First-principles data

| crystal | symmetry | measured | functional | calculated band gap [eV] |
|---|---|---|---|---|
| VCl3 | R-3 | VCl3 (R-3): band gap = 2.08 eV (film, 1 layer, 4.3 K, scanning tunnelling spectroscopy) | r²SCAN | 0.88 |